{"compound": "PtNiSi2", "space_group": "P4mm", "method": "r2SCAN", "ρλ perpendicular to the c-axis [10⁻¹⁶ Ω m²]": 20.84, "ρλ along the c-axis [10⁻¹⁶ Ω m²]": 13.89}
{"compound": "1T-HfS2", "space_group": "P-3m1", "system": "+1.2% shear strain between [1-100] and [11-20]", "method": "rev-vdW-DF2", "strain energy per atom [meV atom⁻¹]": 0.568, "σ_shear [GPa]": 0.698}
{"compound": "YRuZn", "space_group": "P-6m2", "method": "BEEF-vdW", "lowest Γ-point phonon frequency excluding acoustic modes (imaginary reported as negative) [cm⁻¹]": 98.54}
{"compound": "TiTaCu", "space_group": "P4/nmm", "method": "r2SCAN+SOC", "mean density of states in a window of roughly ±0.2 eV centred on E_F [states/eV per atom]": 0.923}
{"compound": "Al3Ru2", "space_group": "P-3m1", "system": "on the lattice of Al3Ni2", "method": "r2SCAN", "lowest Γ-point phonon frequency excluding acoustic modes (imaginary reported as negative) [cm⁻¹]": 178.7}
{"compound": "Sn2AsTe", "space_group": "R-3m", "method": "r2SCAN", "V/N [A^3/atom]": 27.5}
{"compound": "In3B2As5", "space_group": "R3m", "method": "optB86b-vdW", "V/N [A^3/atom]": 22.6}
{"compound": "CsNaPdH2", "space_group": "I4mm", "system": "+1.5% biaxial strain in the (001) plane, other dimensions held", "method": "HSE12s", "computed minimum direct energy gap [eV]": 1.618}
{"compound": "GaAlBN3", "space_group": "Imm2", "method": "MACE-MPA-0 (machine-learned potential)", "B_0 [GPa]": 211}
{"compound": "chromium silicon telluride (CrSiTe3)", "space_group": "R-3", "method": "r2SCAN", "max. atomic spin moment m_s [Bohr magnetons]": 3.313, "experiment": "ordered moment 2.8 μB (rhombohedral van der Waals layered, single crystal, for Cr, 2 K, isothermal magnetization)"}
{"compound": "ordered GaP0.75Sb0.25", "space_group": "Amm2", "method": "r2SCAN+SOC", "V/N [A^3/atom]": 22.3}
{"compound": "Ba2PtAu", "space_group": "Amm2", "method": "HSE12s", "remark": "without LO-TO splitting", "highest phonon wavenumber at q = 0 (without LO–TO splitting) [cm⁻¹]": 104}
{"compound": "Sc2ZrGaO", "space_group": "P4/mmm", "method": "HSE06", "computed electronic band gap [eV]": 0.00}
{"compound": "Mg5NbO6", "space_group": "C2/m", "method": "HSE06", "remark": "doubtful: a missing or small moment may come from starting with too little spin, or none", "mean density of states in a window of roughly ±0.4 eV centred on E_F [states/eV per atom]": 0.241}
{"compound": "Ba3SrAg4Te6", "space_group": "Cm", "method": "HSE06", "remark": "without LO-TO splitting", "highest phonon wavenumber at q = 0 (without LO–TO splitting) [cm⁻¹]": 139}
{"compound": "FrKI2", "space_group": "R-3m", "method": "LDA", "CBM effective mass [mₑ]": 0.31}
{"compound": "LiPr2Se3H", "space_group": "Immm", "method": "MACE-MPA-0 (machine-learned potential)", "remark": "without LO-TO splitting", "highest phonon wavenumber at q = 0 (without LO–TO splitting) [cm⁻¹]": 761}
{"compound": "SnGeSi6", "space_group": "Pm", "method": "GFN1-xTB (tight binding)", "highest zone-center phonon frequency of the computed cell [cm⁻¹]": 470.1, "formation energy referenced to the Pmm2 phases of GeSi3 and SnSi3 [meV atom⁻¹]": -28.25}
{"compound": "BeSiSb2", "space_group": "I-42d", "method": "r2SCAN+SOC", "E_f [eV/atom]": 0.03}
{"compound": "Ba2CuIn", "space_group": "Fm-3m", "method": "PET-OMAD-S (machine-learned potential)", "E_f [eV/atom]": -0.05}
{"compound": "Ta3NbVN5", "space_group": "P3m1", "method": "r2SCAN", "mean density of states in a window of roughly ±0.2 eV centred on E_F [states/eV per atom]": 0.050}
{"compound": "Zn3S2Se", "space_group": "Immm", "method": "vdW-DF3-opt2", "E_f [eV/atom]": -0.55}
{"compound": "Ca4MgTe5", "space_group": "R-3m", "method": "r2SCAN", "CBM effective mass [mₑ]": 0.40}
{"compound": "Ni4AuCuSn2", "space_group": "Amm2", "method": "r2SCAN+rVV10", "mean density of states in a window of roughly ±0.2 eV centred on E_F [states/eV per atom]": 0.567}
{"compound": "Lu3RhNi2", "space_group": "P4/mmm", "system": "lattice parameters set to Sc3RhNi2 values", "method": "PBEsol", "lowest Γ-point phonon frequency excluding acoustic modes (imaginary reported as negative) [cm⁻¹]": 71.06}
{"compound": "Sn2SiN4", "space_group": "P2_1/m", "method": "r2SCAN", "computed electronic band gap [eV]": 1.53}
{"compound": "BaHfP2O8", "space_group": "C2/m", "system": "+1.5% uniaxial strain along [001], other dimensions held", "method": "HSE06+BSE", "ground-state direct-exciton binding energy [eV]": 1.366, "optical gap (lowest bright exciton) [eV]": 5.650, "RI at 589 nm (incl. excitons)": 1.772}
{"compound": "MgHgZn2Se4", "space_group": "P-4m2", "system": "-4.5% biaxial strain in the (001) plane", "method": "HSE06", "remark": "without LO-TO splitting", "highest phonon wavenumber at q = 0 (without LO–TO splitting) [cm⁻¹]": 344}
{"compound": "rhombohedral BFO", "system": "(0001) biaxial strain, ε = -1%", "method": "HSE06", "remark": "doubtful: two programs disagree under PBEsol", "shortest bond length from O to its first coordination sphere [angstrom]": 1.937}
{"compound": "ordered Cd0.4Zn0.6S0.6Se0.4", "space_group": "R3m", "method": "PBEsol", "θ_D from elastic constants [K]": 257.9}
{"compound": "Ag2CdHfSe2Te2", "space_group": "Fmm2", "method": "r2SCAN+rVV10", "E_f [eV/atom]": -0.52}
{"compound": "W2IrPt", "space_group": "Cmmm", "method": "PBEsol", "V/N [A^3/atom]": 14.9}